Sc2InGaO6 (space group P-3m1), -3% uniaxial strain along [0001] by HSE06+BSE → n_BSE(589 nm) 2.138
ordered Mg0.5Cd0.5S (space group R3m), +0.5% uniaxial strain along [0001] by G0W0+BSE → n_BSE(589 nm) 2.324
4H-SiC, -3.6% biaxial strain in the (0001) plane, other dimensions held by HSE06+BSE → n_BSE(589 nm) 2.615 [measured: unstrained SiC (4H, P63mc): refractive index 2.7 (298 K)]
cubic BaCl2 (space group Fm-3m) by HSE06+BSE → n_BSE(589 nm) 1.864 [measured: BaCl2 (α, Pnma): refractive index 1.73 (at 589 nm)]
Mg3 S1 Te2 (space group Cc) by HSE06+BSE → n_BSE(589 nm) 2.603
Br2 Cd1 F1 Tl1 (space group P21/m) by HSE06+BSE → n_BSE(589 nm) 2.247
Bi1 Nb1 O4 (space group C2/c) by HSE06+BSE → n_BSE(589 nm) 2.741
Ba2ZrSnO6 (space group Fm-3m) by HSE06+BSE → n_BSE(589 nm) 2.102
akimotoite (MgSiO3) (space group R-3) by HSE06+BSE → n_BSE(589 nm) 1.773 [measured: MgSiO3 (clinoenstatite): refractive index 1.66 (at 589 nm, single listed index)]
Al2 Bi1 La1 O6 (space group Imm2), +3% uniaxial strain along [100] by HSE06+BSE → n_BSE(589 nm) 2.336
Al1 In1 O6 Sn1 Sr1 (space group R3), +2% biaxial strain in the (11-20) plane by HSE06+BSE → n_BSE(589 nm) 1.954
ordered Sn0.75Ge0.25O2 (space group P-4m2), +2% biaxial strain in the (110) plane by G0W0+BSE → n_BSE(589 nm) 2.000
Mg1 Te1 (space group F-43m) by HSE06+BSE → n_BSE(589 nm) 2.760
α-PbO2-type GeO2 (space group Pbcn) by HSE06+BSE → n_BSE(589 nm) 2.019 [measured: GeO2 (quartz, P3121): refractive index 1.735]
Mg1 O3 Sn1 (space group C2/m) by HSE06+BSE → n_BSE(589 nm) 1.957
YAlO2S (space group P4mm), on the lattice of BiAlO2S by HSE06+BSE → n_BSE(589 nm) 2.187
K2 Mg2 O7 Si2 (space group P-31m) by HSE06+BSE → n_BSE(589 nm) 1.751
Al2 Ga1 N3 (space group I-4m2), -3% uniaxial strain along [001] by HSE06+BSE → n_BSE(589 nm) 2.305 [measured: Al2 Ga1 N3 (alloy, P63mc): refractive index 2.174 (film, in the basal plane, prism coupling at 632.8 nm)]
Cl1 O3 Sc1 Sr2 (space group P4/nmm) by HSE06+BSE → n_BSE(589 nm) 2.002
Ge1 Li1 N1 O1 (space group Pmmn) by G0W0+BSE → n_BSE(589 nm) 2.194
Ca2 O3 Zn1 (space group Cc) by G0W0+BSE → n_BSE(589 nm) 1.862
LuInSb2O8 (space group Cm) by HSE06+BSE → n_BSE(589 nm) 1.982
ZnAl2O4 spinel (space group Fd-3m), -3% biaxial strain in the (110) plane by HSE06+BSE → n_BSE(589 nm) 1.820 [measured: unstrained ZnAl2O4 (gahnite (spinel), Fd-3m): refractive index 1.805 (at 589 nm, natural mineral)]
Al5 In1 P6 (space group R3) by HSE06+BSE → n_BSE(589 nm) 3.156
HfO2 (space group P42/nmc) by HSE06+BSE → n_BSE(589 nm) 2.251 [measured: HfO2 (phase not stated): refractive index 1.95 (infrared)]
Cd1 Ga4 O8 Zn1 (space group F-43m) by HSE06+BSE → n_BSE(589 nm) 2.026
ordered Al0.5Ga0.5N (space group P3m1), 4 + 4 superlattice by HSE06+BSE → n_BSE(589 nm) 2.230
CsRbLi4Cl6 (space group C2/m) by HSE06+BSE → n_BSE(589 nm) 1.810
SnSiO4 (space group Cmmm) by HSE06+BSE → n_BSE(589 nm) 1.957
Bi1 Ga1 O3 (space group Cm) by HSE06+BSE → n_BSE(589 nm) 2.393
ordered Mg0.5Zn0.5O (space group P4/nmm), -3% biaxial strain in the (001) plane, other dimensions held by HSE06+BSE → n_BSE(589 nm) 1.949
Ba1 Hf2 O6 Sr1 (space group R3), at 10 GPa by HSE06+BSE → n_BSE(589 nm) 2.056